Calculated properties

Compound & Symmetry & Case & Theory & Result & lab value \\
\hline
S$_4$Sn$_3$ & C2/m, #12 & - & HSE06 with spin-orbit coupling where it matters, at 300 K & hole density-of-states effective mass (HSE06) 0.54 m0; electron density-of-states effective mass (HSE06) 0.34 m0 & - \\
HgMgP$_4$Si$_2$ & I$\bar{4}$, #82 & temperature: 300 & DFT-HSE06 & κ$_L$ along the highest-κ$_L$ direction (BTE, HSE06, 300 K) 7.68 W m-1 K-1; directionally averaged lattice thermal conductivity κ$_L$ of the isotopically pure crystal at 300 K from the HSE06 phonon BTE 7.67 W m-1 K-1; relative contribution of four-phonon processes to the scattering of heat-carrying modes at 300 K, from the Boltzmann transport equation with HSE06 17.5 %; κ-weighted median phonon MFP (HSE06, BTE, 300 K) 163.6 nm; κ$_{lat}$ (a axis, 300 K, HSE06 BTE) 7.68 W m-1 K-1; phononic thermal conductivity κ$_{ph}$ parallel to the crystallographic b axis at 300 K from the BTE at the HSE06 level 7.68 W m-1 K-1 & - \\
AlIn$_3$Sc$_2$ & Cmmm, #65 & - & DFT-r2SCAN & second-highest principal plasma energy divided by the highest 0.81; solar absorption efficiency of a flat surface 39 %; daylight transmittance at a film thickness of 200 nm 0.00 %; −Re(ε)/Im(ε) at a wavelength of 555 nm 0.15; reflectance at 555 nm 58 %; reflectance difference between polarizations at 555 nm 9 points & - \\
(001)-oriented Cr$_3$S$_2$Te$_2$ surface & C2/m, #12 & - & DFT-r2SCAN & surface formation energy 0.3 J m-2 & - \\
GeSc & Cmcm, #63 & - & DFT-r2SCAN & r.m.s. velocity on the Fermi surface 5.00 10⁵ m/s; plasma frequency ω$_p$ along a 2.29 eV; b-axis plasma energy ħω_p 3.07 eV; plasma energy along the c direction 5.79 eV & - \\
AlPtSc$_4$ & F$\bar{4}$3m, #216 & compare: mixture & LDA against the same mixture relaxed again & LDA decomposition energy (compound minus competing-phase mixture) 19 meV atom⁻¹ & - \\
NbPd$_2$ScSn$_2$ & R3m, #160 & - & DFT-r2SCAN & net spin moment 0.0 Bohr magnetons per atom & - \\
Hg3WO6 & P-1 & - & DFT-HSE06 & computed energy band gap 1.9 eV & - \\
Sn2Ge2O7 & P-1 & - & the Bethe-Salpeter equation (on r²SCAN's bands) & S$_1$ exciton binding energy (BSE) 0.494 eV; E(S$_1$) − E(T$_1$) 150.8 meV; lowest bright exciton oscillator strength for optimally polarised light 0.5 per nm³; total oscillator strength of the lowest bright exciton 0.16 per nm³; E(first non-dark singlet) − E(S$_1$) 0.000 meV; first bright exciton energy above S$_1$ 170 meV & - \\
hexagonal Si$_2$W & - & - & DFT-PBEsol & K$_0$ 236 GPa & Si2W (I4/mmm): bulk modulus = 222 GPa \\
O$_4$SiZn$_2$ phase III & - & - & DFT-r2SCAN & average volume per atom 12 Å3/atom & O4SiZn2 (R-3): volume = 12.42 Å³/atom (diffraction) \\
In$_2$O$_7$V$_2$ & Fd$\bar{3}$m, #227 & - & DFT-r2SCAN & formation energy per atom -2.2 eV/atom & - \\